DFT results

1. cobalt blue (CoAl₂O₄), start: r²SCAN: G₀W₀@r²SCAN fundamental gap from single-shot GW on top of r²SCAN 5.03 eV, G0W0/r2SCAN lowest spin-allowed direct bandgap 5.19 eV, CBM spin splitting (G0W0, r²SCAN starting point) 0.00 eV, exchange splitting of the valence band maximum from G₀W₀ on top of r²SCAN 0.00 eV [lab value: CoAl2O4 (Fd-3m): band gap 3.9 eV (powder, nanostructure, diffuse reflectance)]